First-principles data

When B1 NaBr is calculated with GW (G0W0@PBE), the calculated E_gap is 6.62 eV. When NaBr (Fm-3m) is measured, the band gap is 7.4 eV.
We ran r²SCAN on epsilon-TiH2 in I4/mmm (at 7.5 GPa) and found that its calculated E_gap is 0.00 eV. In the lab, TiH2 (Fm-3m) at ambient pressure shows a band gap of 0 eV (metallic, no gap).
When B2 RuAl (-2% biaxial strain in the (001) plane) is calculated with GGA-PBEsol, the calculated E_gap is 0.00 eV. As measured, unstrained RuAl (Pm-3m) has a band gap of 0 eV (metallic, no gap).
We ran LAK on rocksalt ScP and found that its calculated E_gap is 0.00 eV. Measurements on ScP (Fm-3m) find a band gap of 1.1 eV (p to d gap).
When zinc-blende GaP in F-43m is calculated with PBEsol+D3(BJ), the calculated E_gap is 1.50 eV. Experiment gives it a band gap of 2.25 eV (zincblende, indirect).
We ran r²SCAN on zinc-blende ZnSe in F-43m and found that its calculated E_gap is 1.87 eV. As measured, it has a band gap of 2.7 eV (zincblende, 298 K).
When rocksalt MgS is calculated with GW (G0W0@PBE), the calculated E_gap is 4.16 eV.
We ran HSEsol on C2 Hf1 Sn1 in P-4m2 and found that its calculated E_gap is 1.34 eV.
When hexagonal K3Sb is calculated with HSE06@PBE, the calculated E_gap is 0.95 eV. In experiments on K3Sb (P63/mmc), the band gap is 1.1 eV (hexagonal, n-type photocathode).
When Al3 As4 B1 in P-43m is calculated with revTPSS, the calculated E_gap is 0.59 eV.
When ordered Sc0.5In0.5N in R-3m is calculated with vdW-DF2, the calculated E_gap is 1.37 eV.
We ran HSE06 on LiAlTe2 in I-42d and found that its calculated E_gap is 3.08 eV.
When O3-NaScO2 in R-3m is calculated with HSEsol, the calculated E_gap is 5.77 eV.
We ran HSE06@PBE on cubic perovskite KTaO3 (at 2 GPa) and found that its calculated E_gap is 3.97 eV. As measured, KTaO3 (perovskite, Pm-3m) at ambient pressure has a band gap of 3.5 eV (approximate).
We ran HSE06@PBE on Al1 Ga2 P3 in I-4m2 and found that its calculated E_gap is 2.26 eV.
We ran HSE06 on iron pyrite (FeS2) and found that its calculated E_gap is 1.85 eV.